Computed values

Fe3Al2Sn in P-3m1, No. 164 by HSE12s -> density of states within about 0.2 eV of the Fermi level 0.269 states/eV per atom, spin polarisation near the Fermi level -47.30 %, largest spin moment on one atom 2.701 μB
Hg4Be3Se2Te5 in R3m by r2SCAN meta-GGA -> density 6.841 g/cm³, mean distance to the nearest neighbour 2.526 Å, lattice constant a 4.270 Å, lattice constant c 74.97 Å, mean distance from the Be site to its 4 nearest neighbours 2.507 Å
CoAu3 in Pm-3m, No. 221 by r²SCAN+rVV10 (remark: not the ground state) -> density of states within about 0.2 eV of the Fermi level 0.333 states/eV per atom, mean Fermi velocity 7.717 10⁵ m/s, largest spin moment on one atom 2.031 μB
NaBiCl6 in R-3m, No. 166 by HSE06 hybrid DFT -> calculated smallest direct gap 1.862 eV
cubic vacancy-ordered double perovskite Rb2TeI6 by vdW-DF-cx -> calculated smallest direct gap 1.292 eV
Hf7Ru in I4/mmm, No. 139 by rSCAN -> density of states within about 0.2 eV of the Fermi level 1.285 states/eV per atom
BaMgZn2 in R3m, No. 160, ε_[0001] = -1%, uniaxial by r²SCAN+SOC -> density of states within about 0.2 eV of the Fermi level 0.693 states/eV per atom, mean Fermi velocity 4.083 10⁵ m/s, energy relative to the unstrained cell 0.402 meV/atom, uniaxial stress, positive in tension -0.479 GPa
ScHfNO2 in I212121, No. 24, (001) plane strained biaxially by -1% by MACE-MPA-0 (machine-learned potential) -> volume 12 Å³/atom
TaNbAsP in Cm, No. 8, sheared by +3% between the [100] and [010] axes by SCAN -> calculated band gap 0.0 eV
CAl4I6O in R3m, No. 160 by HSE06+D3(BJ) -> energy of formation -0.6 eV/atom
BAl3P2As2 in Cmm2, No. 35 by HSE06 hybrid DFT -> calculated smallest direct gap 1.539 eV
TiAl2 in I41/amd, at 5 GPa by EAM (force field) -> volume 16 Å³/atom; vs experimental value: TiAl2 (Cmmm) at ambient pressure: volume 16.09 Å³/atom (diffraction)
XeC2O4F2 in C2/m by HSE06+D3(BJ) -> calculated band gap 4.9 eV
MoW3Se7Te in P3m1, No. 156 by rVV10 -> volume 22 Å³/atom
SnPb2Si13 in P-42m, No. 111 by DFT-LDA (remark: doubtful: it includes the strain energy of another functional's geometry) -> energy of formation 0.2 eV/atom
Pt5CuP in P4/mmm, No. 123, ε_[100] = -1.2%, uniaxial by r2SCAN meta-GGA -> density of states within about 0.2 eV of the Fermi level 0.722 states/eV per atom, energy relative to the unstrained cell 0.843 meV/atom, uniaxial stress, positive in tension -1.595 GPa
Al7N2P5 in I-4m2, No. 119, with the lattice vectors of Ga7N2P5 by HSE06 hybrid DFT (remark: doubtful) -> extinction coefficient at 589 nm 0.065
SrMg2Au2Sn2 in R-3m, No. 166 by rMS-RPBEl -> energy of formation -0.6 eV/atom
antiperovskite FeCo3N, ε_[110] = -1.2%, uniaxial by SCAN -> net moment 1.6 μB/atom
Sc4RhCu2Pb in R-3m, No. 166 by DFT (PBEsol) -> energy of formation -0.5 eV/atom
NdRh6Ge4 in P-6m2, No. 187, under 12 GPa pressure by LDA (VWN) -> density of states within about 0.4 eV of the Fermi level 1.908 states/eV per atom
Ga3AlN4 in Cm, No. 8 by DFT (PBEsol) -> volume 11 Å³/atom
CaMnAsH in P4/nmm, No. 129, under 15 GPa pressure by HSE06 hybrid DFT -> net moment 0.6 μB/atom
half-Heusler YNiBi in F-43m, No. 216, (001) plane strained biaxially by -2% by DFT (PBEsol) (remark: without LO-TO splitting) -> top optical phonon 199 cm-1
TaSn2S6 in R-3, No. 148, sheared by +0.75% between the [11-20] and [0001] axes by r²SCAN+rVV10 -> calculated band gap 0.0 eV
LaSnO2Br in Cm, No. 8 by DFT (PBEsol) -> calculated band gap 2.3 eV
MgZnO2 in R-3m by SevenNet-0 (machine-learned potential) -> energy of formation -2.0 eV/atom
BeZnSi2P4 in Aem2, No. 39 by PET-MAD-S 1.6 (machine-learned potential) -> shear modulus (Hill average) 58.54 GPa, Young's modulus (Hill average) 143.2 GPa, highest zone-centre vibration of the computed cell 584.3 cm⁻¹, energy relative to the I-4 order 37.61 meV/atom, Poisson's ratio (Hill average) 0.223, longitudinal speed of sound in a polycrystal 7.452 km/s
Ta7Co6 μ phase by EAM (force field) -> volume 15 Å³/atom
Ba4Co4SiGe3 in I4mm, No. 107, (001) biaxial strain, ε_∥ = +1%, ε_⊥ = 0 by r2SCAN meta-GGA -> mean distance to the nearest neighbour 2.632 Å, shortest distance from Ge to its first shell of neighbours 2.339 Å, longest distance from Ge to its first shell of neighbours 2.341 Å
Pt2Zr2O in P4/mmm, No. 123 by r2SCAN meta-GGA -> volume 16 Å³/atom
NaHSe in P21/m, No. 11 by PBE0 -> calculated smallest direct gap 4.198 eV, shear modulus (Hill average) 7.46 GPa, Young's modulus (Hill average) 19.70 GPa, Poisson's ratio (Hill average) 0.321, longitudinal speed of sound in a polycrystal 3.121 km/s, transverse speed of sound in a polycrystal 1.603 km/s